Cu5(SeO3)4Cl2 (P21/c): calculated and measured properties

Volume: lab: 14.88 Å³/atom (293 K, diffraction) | calculated: r2SCAN meta-GGA 14.96 Å³/atom; r2SCAN+U 14.97 Å³/atom